Calculated properties

We ran MACE-MPA-0 (machine-learned potential) on yttrium orthoaluminate (R-3) and found that its V/N is 11.6 Å³/atom. Experimentally, YAlO3 (P63/mmc) has a volume of 12.34 Å³/atom (diffraction). When ScAlMgO4 (R3m) is calculated with r2SCAN (remark: doubtful), the hole eff. mass (directional harmonic avg.) is 2.087 mₑ. We ran CHGNet 0.3.0 (machine-learned potential) on the (100) PtNiSi2 surface (Pmn21) (slab thickness = 5.3 Å) and found that its γ_surf is 0.95 J m⁻². We ran PBE+D3(BJ) on a two-dimensional crystal of As2Si3O9 (P63/m) (2-layer) and found that its VBM depth below vacuum is 6.57 eV. When the (11-20) ordered Mg0.5Zn0.5Se surface (P3m1) (slab thickness = 8.2 Å) is calculated with HSE06@PBE, the EA is 3.32 eV. We ran PBEsol on the (11-20) GaAlNAs surface (P3m1) (slab thickness = 7.0 Å) and found that its γ_surf is 0.10 J m⁻². When the (010) marcasite-type nickel diantimonide surface (slab thickness = 9.6 Å) is calculated with PBE, the average DOS within approximately ±0.2 eV of the Fermi level is 0.553 states/eV per atom. When the (11-20) ordered Cd0.5Zn0.5O surface (P3m1) (slab thickness = 6.8 Å) is calculated with HSE03, the VBM depth below vacuum is 6.54 eV. When La3NbO7 (Cmcm) is calculated with PBE, the V/N is 15.2 Å³/atom. As measured, La3NbO7 (Cmcm) has a volume of 15.01 Å³/atom (diffraction). We ran PBE on a neutral As vacancy in Ga2AsSb (P3m1) (36-atom cell, from the pure elements) and found that its defect formation enthalpy ΔHf is 2.29 eV. We ran PBE on a neutral platinum-site vacancy (VPt) in α-TiPt (32-site supercell) and found that its average DOS within approximately ±0.4 eV of the Fermi level is 1.057 states/eV per atom. We ran PBEsol on a two-dimensional crystal of Hf2ZrS6 and found that its VBM depth below vacuum is 6.34 eV. When the (001) YInN2 surface (I41/amd) (slab thickness = 11.6 Å) is calculated with WC (remark: doubtful: the gap is so narrow that the bands may be crossed or inverted), the calculated minimum vertical band gap is 0.206 eV. We ran LDA on the (100) surface of vanadium dioxide(R) (slab thickness = 11.3 Å) and found that its work function Φ is 6.03 eV. Experiment gives VO2 (P21/c) a work function of 4.81 eV. When Si2GeN4 (Imma) is calculated with PBE, the static k value is 14.6. We ran r2SCAN on AuCu3-type YSn3 and found that its V/N is 25.9 Å³/atom. We ran mBJ on Li2NbBiO6 (R-3) and found that its calculated maximum gap around the Fermi energy is 2.240 eV and its calculated electronic gap between occupied and empty levels is 2.240 eV. When the (001) calcium molybdate surface (I41/a) (slab thickness = 11.1 Å) is calculated with r2SCAN, the VBM depth below vacuum is 7.73 eV. We ran PBE on the (11-20) Si2CGe surface (P3m1) (slab thickness = 5.2 Å) and found that its γ_surf is 0.58 J m⁻². We ran HSE06@PBE on a two-dimensional crystal of gallium(II) sulfide and found that its EA is 3.52 eV. We ran PBE on the (100) hafnium silicon telluride surface (P4/nmm) (slab thickness = 9.1 Å) and found that its nearest-neighbor distance averaged over all atoms is 2.712 Å, its slab thickness d between the centres of the outermost atoms is 7.938 Å and its shortest nearest-neighbor distance is 2.533 Å. We ran PET-OMAD-S+D3(BJ) (machine-learned potential) on a two-dimensional crystal of ScSbSeTe2 (Cm) (1L) and found that its cleavage energy is 0.68 J m⁻². When the (11-20) GaAlAsBi surface (R3m) (slab thickness = 12.6 Å) is calculated with PBE+D4, the calculated minimum vertical band gap is 0.371 eV. When a sheet of rhombohedral Bi2Se3 (R-3m) (1 layer) is calculated with LDA, the cleavage energy is 0.29 J m⁻².